Task: estimate the r²SCAN result for NdOS (space group Cmce) (remark: 4f levels left out).
Answer: computed energy band gap 1.72 eV

Q: What does r²SCAN give for Tb5Ni2Sb (space group I4/mcm) (remark: 4f levels left out)?
A: The computed energy band gap is 0.00 eV.

Q: What does HSE give for Al3IrO6 (space group R3, #146)?
A: The computed energy band gap is 4.71 eV.

Q: What does r²SCAN give for nickel monophosphide (space group P6_3/mmc, #194)?
A: The computed energy band gap is 0.00 eV.

Task: estimate the r²SCAN result for LiZnAlF6 (space group P-31c, #163).
Answer: computed energy band gap 6.79 eV

Q: What does HSE give for Cd2ZnTeO6 (space group P2_1/c, #14)?
A: The computed energy band gap is 2.78 eV.

Q: What does r²SCAN give for ScNi4Zn2 (space group P4_2/mnm, #136)?
A: The computed energy band gap is 0.00 eV.

Q: What does r²SCAN give for BaTh2Si6 (space group P6/mmm, #191)?
A: The computed energy band gap is 0.00 eV.

Task: estimate the r2SCAN+rVV10 result for CaAlGeH (space group R-3m, #166).
Answer: computed energy band gap 0.39 eV

Q: What does HSE give for ScInO3 (space group Ibca, #73)?
A: The computed energy band gap is 4.01 eV.

Q: What does HSE give for silver tetraiodozincate (space group Fddd, #70)?
A: The computed energy band gap is 2.66 eV.

Task: estimate the r2SCAN+rVV10 result for HfNH (space group R-3m, #166).
Answer: computed energy band gap 1.61 eV

Q: What does r²SCAN give for Rb3MoO4(OH) (space group C2)?
A: The computed energy band gap is 3.47 eV.

Q: What does HSE give for K2Tl10U3O15 (space group C2/m, #12)?
A: The computed energy band gap is 2.70 eV.

Task: estimate the r²SCAN result for Pb2CdF6 (space group C2/c, #15).
Answer: computed energy band gap 4.05 eV

In experiments on InPO4 (Cmcm), the band gap is 3.8 eV.
Q: What does HSE give for CrVO4-type indium phosphate?
A: The computed energy band gap is 4.46 eV.

Q: What does r²SCAN give for SrLa3Ga6 (space group Amm2, #38)?
A: The computed energy band gap is 0.00 eV.

Task: estimate the r²SCAN result for Zr2Ni2SnSb (space group P-4m2, #115).
Answer: computed energy band gap 0.00 eV

Task: estimate the HSE result for K3TmV2O8 (space group P-3m1, #164) (remark: 4f levels left out).
Answer: computed energy band gap 4.98 eV

Task: estimate the r2SCAN+rVV10 result for Li2HfI6 (space group R-3, #148).
Answer: computed energy band gap 2.40 eV

Task: estimate the r2SCAN+rVV10 result for SrZrN2 (space group R-3m, #166).
Answer: computed energy band gap 0.59 eV

In experiments on Cs2CdCl4 (Ruddlesden-Popper n=1, I4/mmm), the optical gap is 4.91 eV (nanostructure, 11 nm, diffuse reflectance UV-vis).
Q: What does r²SCAN give for Ruddlesden-Popper cesium tetrachlorocadmate?
A: The computed energy band gap is 3.84 eV.

Q: What does r²SCAN give for Y2UO6 (space group P-3m1, #164)?
A: The computed energy band gap is 1.92 eV.

Task: estimate the r²SCAN result for Ca3AsN (space group Pnma, #62).
Answer: computed energy band gap 1.26 eV